| Crystal | Symmetry | Method | Remark | Calculated bandgap energy [eV] | measured |
|---|---|---|---|---|---|
| Cs3LiSr6Si16 | I-42d | HSE06 | - | 1.75 | - |
| La2Sm3Th3O12 | R3m | r2SCAN0 | 4f levels left out | 1.48 | - |
| Cs2Ag3HfF12 | C2 | HSE06 | - | 2.65 | - |
| Ag(HF)(NO3) | P2_12_12_1 | HSE06 | - | 3.83 | - |
| Ba2MgTeS2 | Pnma | r2SCAN | - | 2.10 | - |
| ScGeIF5 | Cm | r2SCAN+rVV10 | - | 2.27 | - |
| vanadium diselenide | Pa-3 | HSE06+D3 | - | 1.82 | - |
| CuMnO2 | C2/m | HSE06 | - | 2.03 | - |
| Ge2As2Te5 | P-3m1 | vdW-DF3-opt2 | - | 0.00 | - |
| CuAu2GeP2 | Cmmm | r2SCAN+rVV10 | - | 0.00 | - |
| BiSnCl5 | P2_1/c | r2SCAN+rVV10 | - | 2.52 | - |
| Sr2IrSiSe6 | P-1 | r2SCAN | - | 0.69 | - |
| Y2Sc2ZrP3 | P21/m | r2SCAN+rVV10 | - | 0.00 | - |
| SnSe | P213 | vdW-DF3-opt2 | - | 0.71 | SnSe (orthorhombic layered, Pnma): band gap 0.98 eV (80 K, optical absorption) |
| GeNb2O5 | P-1 | r2SCAN | - | 0.00 | - |
| Co2InAlO6 | P2_1/c | r2SCAN+U | - | 2.51 | - |
| ordered BaTe0.2S0.8 | I4/m | HSE06 | - | 2.71 | - |
| dicalcium silicate | P4/mmm | DD-RSH-CAM | - | 7.10 | - |
| Li2MnO2 | I-42d | HSE06 | - | 3.19 | - |
| zinc-blende MnSe | F-43m | HSE06 | - | 3.26 | MnSe (F-43m): band gap 3.4 eV (film) |
| TlFeTe2 | I-42d | HSE06 | - | 0.95 | TlFeTe2 (phase not stated): band gap 0.42 eV (electrical conductivity vs temperature) |
| TlRuO3 | Fd-3m | HSE06 | - | 0.00 | - |
| La2TiWS6 | P4/mcc | r2SCAN+rVV10 | - | 0.00 | - |
| Ag2CuSO3F4 | P1 | HSE06 | - | 3.71 | - |
| Y2MgC2 | I4/mmm | r2SCAN | - | 0.00 | - |
| NaBaInP2 | I-4m2 | HSEsol | - | 0.93 | - |
| Y8Si | P4/mmm | r2SCAN | - | 0.00 | - |
| SmRu2B2 | Fddd | r2SCAN | 4f levels left out | 0.00 | - |
| Ba3La2Sb4 | Pnma | r2SCAN | - | 0.54 | - |
| rhombohedral copper scandium oxide | - | HSE06 | - | 3.60 | optical gap 3.88 eV (3-layer polytype, powder, UV-vis absorption spectra) |
| Zr4Sb2O13 | C2/c | r2SCAN | - | 2.81 | - |
| copper indium telluride | Pna2_1 | r2SCAN+rVV10 | - | 0.48 | CuInTe2 (I-42d): band gap 1.06 eV |